DFT results

Experimentally, Nb5Ni (Fd-3m) has a volume of 16.44 Å³/atom (diffraction). Within PET-OMat-S (machine-learned potential), Nb5Ni (P4/mmm, no. 123) is found to have a volume of 17 Å³ per atom.
TiTaWCu (F-43m) was studied in PET-MAD-S 1.6 (machine-learned potential) (remark: without LO-TO splitting), where its highest zone-center phonon frequency equals 246 cm⁻¹.
Within mBEEF, IrCu3 (P-6m2) is found to have a volume of 12 Å³ per atom.
In3GaSe3S (R3m, no. 160) was studied in HSE06+D3(BJ), where its elastic constant C13 equals 15.66 GPa, its elastic constant C33 equals 44.62 GPa, its elastic constant C44 equals 13.14 GPa and its Poisson's ratio (Hill average) equals 0.261.
scheelite lutetium orthoniobate (I4_1/a, no. 88) was studied in PBEsol+DMFT, where its largest lasting moment of a d shell in the paramagnet equals 0.000 μB and its largest instantaneous moment of a d shell equals 1.377 μB.
Within PBEsol, Hf3ZnAl3Si2 (P-62m, no. 189) (remark: without LO-TO splitting) is found to have a highest zone-center phonon frequency of 376 cm⁻¹.
Within r²SCAN, Ca3SbIBr2 (P4/mmm) is found to have a lowest optical phonon at the zone centre (negative if imaginary) of 22.67 cm⁻¹, a mean electronic relative permittivity of 4.804 and a long-wavelength refractive index (mean over directions) of 2.192.
Within HSEsol, Pt3Cd (P-6m2, no. 187) is found to have a density of states within about 0.2 eV of the Fermi level of 0.803 states/eV per atom and a mean Fermi velocity of 5.008 10⁵ m/s.
Within HSE06, Zn2Cu (P4/nmm) (-3.6% biaxial strain in the (001) plane) is found to have a density of states within about 0.2 eV of the Fermi level of 0.176 states/eV per atom.
Within PBEsol, Ga2Al3As5 (R3m, no. 160) (at 4 GPa) (remark: without LO-TO splitting) is found to have a highest zone-center phonon frequency of 398 cm⁻¹.
YScIn2N4 (R3m) (-3% uniaxial strain along [0001], other dimensions held) was studied in vdW-DF-cx, where its computed band gap equals 1.2 eV.
Within r²SCAN, Cd4SnSe5 (Imm2, no. 44) is found to have a volume of 30 Å³ per atom.
Within LDA, ZrPd3B (Pm-3m, no. 221) is found to have a density of states within about 0.2 eV of the Fermi level of 0.933 states/eV per atom, an elastic constant C11 of 320.4 GPa, an elastic constant C12 of 146.0 GPa and an elastic constant C44 of -15.49 GPa.
Within LDA, CdLa2PbO6 (R3) is found to have a lowest optical phonon at the zone centre (negative if imaginary) of 113.1 cm⁻¹.
Within PBEsol, SrLaZn3In (P3m1, no. 156) (remark: without LO-TO splitting) is found to have a highest zone-center phonon frequency of 180 cm⁻¹.
TiAlCo4 (F-43m, no. 216) was studied in MACE-MPA-0 (machine-learned potential), where its shear modulus (Hill average) equals 71.97 GPa, its Young's modulus (Hill average) equals 192.1 GPa, its elastic constant C11 equals 268.8 GPa, its elastic constant C12 equals 155.6 GPa, its elastic constant C44 equals 84.51 GPa and its Poisson's ratio (Hill average) equals 0.334.
Experimentally, MoPt2 (Immm) has a = 2.748, b = 3.915, c = 8.238 Å (diffraction, on the paper's own axes). Within r²SCAN, MoPt2 (Immm, no. 71) is found to have a lattice constant a of 2.760 Å, a lattice constant b of 3.955 Å, a lattice constant c of 8.305 Å, a density of 17.81 g/cm³, a mean distance to the nearest neighbour of 2.729 Å and a shortest distance from Mo to its first shell of neighbours of 2.760 Å.
Within PBE0-1/3, MgInAlTe4 (I-4, no. 82) (+2% uniaxial strain along [100]) is found to have a computed smallest direct gap of 3.479 eV.
CaAuAs (P-6m2, no. 187) was studied in optPBE-vdW, where its elastic constant C13 equals 20.00 GPa, its elastic constant C33 equals 80.89 GPa, its elastic constant C44 equals 15.04 GPa, its Poisson's ratio (Hill average) equals 0.335, its longitudinal speed of sound in a polycrystal equals 3.499 km/s and its transverse speed of sound in a polycrystal equals 1.743 km/s.
Cs2CdGeCl6 (Fm-3m, no. 225) was studied in HSE06, where its volume equals 30 Å³ per atom.
Within BLYP, Sn2Ge7Si (Imm2) is found to have a density of states within about 0.4 eV of the Fermi level of 0.097 states/eV per atom.
Rb2Ga2SiGe (P-6m2) was studied in HSE06, where its formation energy equals -0.1 eV per atom.
Rb2TeF4Br2 (I4/mmm, no. 139) was studied in r²SCAN (remark: without LO-TO splitting), where its highest zone-center phonon frequency equals 481 cm⁻¹.
Within r²SCAN, Ti2Pb (Cmcm) is found to have a lowest optical phonon at the zone centre (negative if imaginary) of 70.22 cm⁻¹.